antiperovskite Fe$_3$GaC by PET-OMat-S (machine-learned potential) → shear modulus (Hill average) 116.8 GPa, Young's modulus (Hill average) 293.3 GPa, elastic constant C11 416.2 GPa, elastic constant C12 92.41 GPa, elastic constant C44 93.60 GPa, Poisson's ratio (Hill average) 0.256
demicheleite-(I) (bismuth thioiodide) by PBEsol+D3 → computed band gap 1.47 eV [lab value: band gap 1.59 eV]
PbGe2Se3 (space group P-3m1) by DFT (r2SCAN) → volume 24.5 Å³ per atom
Al1 Mo1 W1 (space group I4mm) by DFT (PBEsol) → density of states within about 0.2 eV of the Fermi level 0.766 states/eV per atom, mean Fermi velocity 3.547 10⁵ m/s, shear modulus (Hill average) 98.70 GPa, Young's modulus (Hill average) 256.8 GPa, elastic constant C11 343.4 GPa, elastic constant C12 165.0 GPa
Au1 In1 Te2 (space group P3m1) by AM05 (remark: doubtful) → mean Fermi velocity 3.257 10⁵ m/s
Ag1 Se1 (space group Fm$\bar{3}$m) by DFT (LDA) → density of states within about 0.4 eV of the Fermi level 0.473 states/eV per atom
B1 Ga1 In1 P3 (space group P3m1) by hybrid DFT (HSE06) → computed band gap 0.88 eV
Heusler MnCo$_2$Si by MACE-MPA-0 (machine-learned potential) → lowest optical phonon at the zone centre (negative if imaginary) 230.1 cm⁻¹